DFT results

[GGA-PBEsol] Co₅Pd₃ intermetallic (space group R3m): density of states within about 0.2 eV of the Fermi level = 1.053 states/eV per atom, spin polarisation near the Fermi level = -66.61 %, largest spin moment on one atom = 1.944 μB
[r2SCAN meta-GGA] BaMgZn2Al2 (space group P-3m1): density of states within about 0.4 eV of the Fermi level = 0.435 states/eV per atom
[r2SCAN+SOC] Cu₆Zn intermetallic (space group R3̄), substitutional Cd impurity at the Zn site, sublattice concentration 1/4 (remark: doubtful: it includes the strain energy of another functional's geometry): substitution energy = 0.72 eV
[GGA-PBEsol] Mo₂VO₆ (molybdenum vanadium oxide) (space group P4₂/mnm), (001) surface, d_slab = 4.2 Å: net moment = 0.06 μB/atom
[HSE06+D3(BJ)] Hf2Pt2S3Se5 (space group P3m1), neutral Pt vacancy (next to 6 Se), 48-atom cell, from the pure elements (remark: doubtful: it includes the strain energy of another functional's geometry): defect formation energy = 3.79 eV
[HISS] In₄P₃Sb (space group P1): theoretical widest gap near the Fermi level = 0.612 eV, theoretical gap between filled and empty levels = 0.612 eV
[r2SCAN+SOC] Hf2ZrNbN4 (space group R-3m) (remark: doubtful): density of states within about 0.4 eV of the Fermi level = 0.341 states/eV per atom
[LDA+U] RbUO3 (space group Pm-3m): largest spin moment on one atom = 0.856 μB; vs measured: ordered moment 0.2 μB (for U, low-temperature neutron powder diffraction)
[r2SCAN meta-GGA] Y₃PBi₂ (101̄0) surface (space group P3̄m1), d_slab = 7.3 Å: density of states within about 0.2 eV of the Fermi level = 0.699 states/eV per atom
[PET-OMat-S (machine-learned potential)] In₃Al₂N₅ (indium aluminum nitride) (space group Imm2), neutral In vacancy (site 2 of 2), 30-atom supercell, elemental reference states: defect formation energy = 5.92 eV
[BEEF-vdW] CrFe₅Ni₆ intermetallic (space group C2/m), (100) surface, d_slab = 6.1 Å (remark: doubtful): density of states within about 0.2 eV of the Fermi level = 0.950 states/eV per atom, spin polarisation near the Fermi level = -51.50 %, largest spin moment on one atom = 2.721 μB
[PET-MAD-S 1.6+D3(BJ) (machine-learned potential)] Zr3S5Te (space group P31m): bulk modulus = 29 GPa